| Crystal | Space group | System | observed | Functional | Remark | Result |
|---|---|---|---|---|---|---|
| Ga2AlP2As | I-4m2 | Zn at the Ga position (Zn_{Ga}), 1 out of 10 | - | revPBE+D3(BJ) | - | calculated largest energy gap near the Fermi level 1.447 eV; calculated ε(lowest unoccupied) − ε(highest occupied) 0.000 eV |
| rock-salt YbS(001) surface | Fm-3m | 11.3 Å thick layer | - | SCAN | doubtful: it includes the strain energy of another functional's geometry | surface energy 0.64 J m-2 |
| FeB-type HfSi | - | - | a = 6.889, b = 3.772, c = 5.223 Å (diffraction, on the paper's own axes), density = 10.27 g/cm³ (FeB type) | DFT-PBE | - | unit-cell edge length a 6.911 Å; b 3.798 Å; lattice parameter c 5.253 Å; mass density 9.951 g/cm3; mean nearest-neighbor separation 2.594 Å; shortest interatomic distance 2.476 Å |
| NaCdSb | Pnma | (010) surface, 7.1 Å film | - | DFT-r2SCAN | - | electron affinity 3.55 eV |